formula	space group	case	theory	remark	result	experiment
ordered InAl$_{0.5}$Ga$_{0.5}$O$_3$	R3	-	DFT-PBEsol	-	average ε$_∞$ 4.440; zero-frequency electronic refractive index (directional average) 2.107; birefringence (n$_e$ − n$_o$) -0.062	-
TaNbAl6	C2/m	Hg substituting for Al (next to 8 Al, 3 Nb and 1 Ta), 1 in 18	DFT-PBEsol	-	D(E) averaged from about 0.4 eV below to about 0.4 eV above E$_F$ 0.222 states/eV per atom	-
CsNbF$_6$	R$\bar{3}$	(11$\bar{2}$0) facet, 4.0 Å thick layer	rSCAN	-	calculated direct gap E$_g$,dir 6.222 eV	-
GeSiO4	Cmmm	(100) surface, 12.3 Å film	HSE06@PBE	-	calculated band-gap energy 4.46 eV	-
GeSiN$_2$O	P2$_1$	(100) facet, 9.6 Å thick layer	DFT-PBEsol	-	surface energy σ 1.74 J m-2	-
ordered In$_{0.5}$Al$_{0.5}$N	P3m1	(11$\bar{2}$0) facet, 8.3 Å thick layer	DFT-PBE	-	ionization potential (IP) 5.16 eV	-
Fe$_3$Sn	Fm$\bar{3}$m	-	SCAN	-	D(E) averaged from about 0.2 eV below to about 0.2 eV above E$_F$ 0.840 states/eV per atom; average band velocity magnitude at E$_F$ 3.363 10⁵ m/s; spin polarisation in the vicinity of the Fermi level -57.32 %; maximum atom-resolved spin moment 2.673 Bohr magnetons	Fe3Sn (P63/mmc): ordered moment 2.2 μB (for Fe, saturation magnetisation)
MoCrAl	I4mm	(110) facet, 11.0 Å thick layer	PW91	doubtful	D(E) averaged from about 0.2 eV below to about 0.2 eV above E$_F$ 0.865 states/eV per atom	-